First-principles data

According to GFN1-xTB (tight binding), CuAgI2 (P-4m2, #115) has a volume of 32.7 Å³/atom.
According to PBE+D3(BJ), SnSi4C5 (I-4, #82) has a volume of 11.3 Å³/atom.
At the PET-OMat-S (machine-learned potential) level, VWN2 (R-3m, #166) shows a volume of 9.6 Å³/atom.
According to PET-OMat-S (machine-learned potential), Cd3In2Ge3C2 (P-6m2) (at 3 GPa) has a volume of 20.5 Å³/atom.
At the PET-OMat-S (machine-learned potential) level, Al4TiC4 (P-3m1) (+2% uniaxial strain along [1-100]) shows a volume of 11.4 Å³/atom.
At the PET-MAD-S 1.6 (machine-learned potential) level, TaNb5N6 (C2/m, #12) (+2% biaxial strain parallel to (001)) shows a volume of 11.1 Å³/atom.
At the PET-MAD-S 1.6 (machine-learned potential) level, Zn2SnGeN4 (Pc, #7) shows a volume of 12.4 Å³/atom.
According to PET-OMAD-S+D3(BJ) (machine-learned potential), bismuth oxide (Fd-3m, #227) (-0.5% biaxial strain parallel to (111)) has a volume of 16.3 Å³/atom. Measurements on unstrained Bi2O3 (P-421c) find a volume of 16.91 Å³/atom (diffraction).
At the PET-OMAD-S+D3(BJ) (machine-learned potential) level, Sc2MgHfO6 (R-3, #148) (at 3 GPa) shows a volume of 11.5 Å³/atom.
According to PET-MAD-S 1.6 (machine-learned potential), Li3Al2 (R-3m, #166) has a volume of 16.4 Å³/atom.
According to r2SCAN meta-GGA, Sc4HfGeSi2O14 (Cm, #8) has a volume of 12.5 Å³/atom.
At the CHGNet 0.3.0 (machine-learned potential) level, WNBr (Cmmm, #65) shows a volume of 17.5 Å³/atom.